Calculated properties

GLLB-SC run on Cd6S2Se3Te [Pm] finished: electron effective mass = 0.11 m_e
DFT (r2SCAN) run on V6CrGe [R-3] finished: lattice constant a = 6.656 Å, lattice constant c = 8.155 Å, density = 6.851 g/cm³, mean distance to the nearest neighbour = 2.367 Å
r²SCAN+SOC run on Zr2RuGe2 [P4/mbm], +1% uniaxial strain along [110] finished: volume = 17.6 Å³/atom
PET-OMat-S (machine-learned potential) run on Ti2ZrMoC4 [C2/m] finished: lowest optical phonon at the zone centre (negative if imaginary) = 142.9 cm⁻¹
DFT (r2SCAN) run on MnPtPdNi [P2/m] finished: density of states within about 0.2 eV of the Fermi level = 0.588 states/eV per atom, mean Fermi velocity = 4.898 10⁵ m/s, spin polarisation near the Fermi level = -44.23 %, largest spin moment on one atom = 4.031 μB
N12 run on MgCu2GeSe4 [I-42m] finished: electron effective mass = 0.07 m_e
hybrid DFT (HSE06) run on NaLi2YP2 [P-3m1], on the lattice of NaLi2AcP2 finished: calculated band gap = 1.23 eV
DFT (r2SCAN) run on Ta4CdC3 [P63/mmc] finished: volume = 13.3 Å³/atom
PET-OMat-S (machine-learned potential) run on NbAu [P4/mmm] finished: formation energy = -0.13 eV/atom
EAM (force field) run on Fe6Co2Pt3Ni [Amm2] finished: shear modulus (Hill average) = 42.28 GPa, Young's modulus (Hill average) = 117.0 GPa, Poisson's ratio (Hill average) = 0.384, longitudinal speed of sound in a polycrystal = 4.203 km/s, transverse speed of sound in a polycrystal = 1.824 km/s, elastic Debye temperature = 268.4 K
MS-PBEl run on PdBi2F12 [P-1] (remark: doubtful: it includes the strain energy of another functional's geometry) finished: formation energy = -1.53 eV/atom
v2-sregTM run on cerium disilicide (CeSi2) [I41/amd] finished: density of states within about 0.2 eV of the Fermi level = 1.503 states/eV per atom
rSCAN run on SrRhHgGa2 [P4/mmm] (remark: doubtful: it includes the strain energy of another functional's geometry) finished: formation energy = -0.45 eV/atom
DFT (r2SCAN) run on TiIrSi [Pnma] finished: longest distance from Ti to its first shell of neighbours = 2.911 Å
rev-vdW-DF2 run on nitrogen (N) [R-3c], at 1 GPa finished: calculated band gap = 6.69 eV [experimental value: N2 (Pa-3): optical gap 8.5 eV (film, 6 K, VUV absorption)]
MACE-MPA-0 (machine-learned potential) run on FeCoNi4 [C2/m] finished: volume = 11.1 Å³/atom